Simulation summary

According to DFT (LDA), an isolated sheet of WS2 (with +1.2% equibiaxial strain applied in the sheet plane) has an electron affinity (EA) of 4.23 eV.
According to WC, an isolated sheet of orthorhombic SnSe in Pnma, #62 (3-layer) has an electron affinity (EA) of 3.67 eV. Measurements on SnSe (orthorhombic (GeS-type, Pnma)) find an electron affinity of 4.03 eV ((100) face, photoemission plus optical absorption).
According to SevenNet-0 (machine-learned potential), the point defect As_Se in WMoSe2Te2 in P-6m2, #187 (on 1 of 8 sublattice sites) (remark: doubtful: it includes the strain energy of another functional's geometry) has a ΔE_sub of 0.85 eV.
At the DFT-r2SCAN level, the point defect V_Mg^{0} in MgZn2Te3 in Imm2, #44 (30-site supercell) shows an average outward movement of the atoms coordinating the defect site of -0.184 Å and a largest displacement magnitude among host-lattice atoms of 0.267 Å.
At the HSE06@PBE level, the (11-20) InGaN2 surface in R3m, #160 (slab thickness = 10.1 Å) shows a calculated smallest valence-to-conduction band gap at the same k-point of 1.554 eV. Measurements on In0.5Ga0.5N (alloy, wurtzite, P63mc) find a band gap of 1.75 eV (film, 295 K, optical absorption).
According to DFT (LDA), the (100) D023 ZrAl3 surface in I4/mmm, #139 (slab thickness = 10.0 Å) (remark: doubtful: it includes the strain energy of another functional's geometry) has an E_surf of 1.94 J m-2.
According to PBE+U, the (001) rutile VO2 surface (slab thickness = 7.0 Å) has a calculated electronic band gap of 0.59 eV. In the lab, bulk VO2 (phase not stated) shows a band gap of 0.6 eV (approximate value).
According to DFT-PBEsol, Ta3SiGe5 in C2, #5 has a crystallographic density D_x of 11.07 g/cm^3, a mean nearest-neighbour (NN) spacing of 2.624 Å, an a-axis lattice constant of 4.916 Å, a b-axis lattice constant of 8.507 Å, a length of lattice vector c of 6.703 Å and an angle between the a and c axes of the conventional cell of 90.08 degrees.